Crystal & Space group & Case & Functional & Remark & Result & expt. \\
\hline
Mg9Zn10SnTe20 & I-4 & (111) surface & r2SCAN meta-GGA & - & surface energy per unit area 0.39 J m-2 & - \\
ZnSiO$_3$ & Cmme, no. 67 & - & a hybrid's calculation of manganese's light (HSE06 ΔSCF on r²SCAN+U's structure, scaled to measurement) & - & Mn²⁺ emission energy 2.05 eV & - \\
Zn$_3$MgO$_4$ & P6$_3$mc, no. 186 & (11$\bar{2}$0) surface & r2SCAN meta-GGA & - & surface energy per unit area 1.23 J m-2 & - \\
Al$_8$CoFe$_2$ & C2/m, no. 12 & (11$\bar{1}$) surface & r2SCAN meta-GGA & - & surface energy per unit area 1.57 J m-2 & - \\
HfLa$_2$O$_5$ & Pnma, no. 62 & - & HSE06 hybrid DFT & - & calculated VBM–CBM gap 5.29 eV & - \\
Zr$_4$Rb$_2$O$_3$N$_3$ & P3m1, no. 156 & - & r2SCAN meta-GGA & - & cell volume per atom 14.3 Å3/atom & - \\
InNaTe$_2$ & I4/mcm, no. 140 & - & r²SCAN+rVV10 & - & density ρ 5.29 g cm⁻³; ΔE vs. competing phases -20 meV per atom; cohesive energy of the solid 2.93 eV per atom & - \\
Nb$_{24}$NaC$_{12}$O$_8$ & P$\bar{3}$m1, no. 164 & - & r2SCAN meta-GGA & - & area-weighted mean surface energy from the Wulff construction 0.54 J m-2; percentage of total facet area from the dominant form in the equilibrium morphology 81 %; Wulff shape flatness 8.92; elongation of the equilibrium crystal habit 1; ECS sphericity 0.45 & - \\
Ga$_3$Cu$_3$Si$_5$P$_8$S$_4$ & I$\bar{4}$, no. 82 & - & HSE06 hybrid DFT & - & ΔE vs. competing phases 30 meV per atom & - \\
Nb4W5 & Im-3m & - & r2SCAN meta-GGA & - & G 88 GPa; Young modulus 236 GPa & - \\
SnInZnCu$_3$O$_6$ & C2, no. 5 & - & r2SCAN meta-GGA & no self-trapped carrier was found & self-trapping energy E$_{ST}$ for electrons 0.00 eV & - \\
NaInO2 & R-3m & no spin & r2SCAN meta-GGA & - & calculated lowest direct bandgap 2.79 eV & NaInO2 (R-3m): band gap 3.9 eV (powder) \\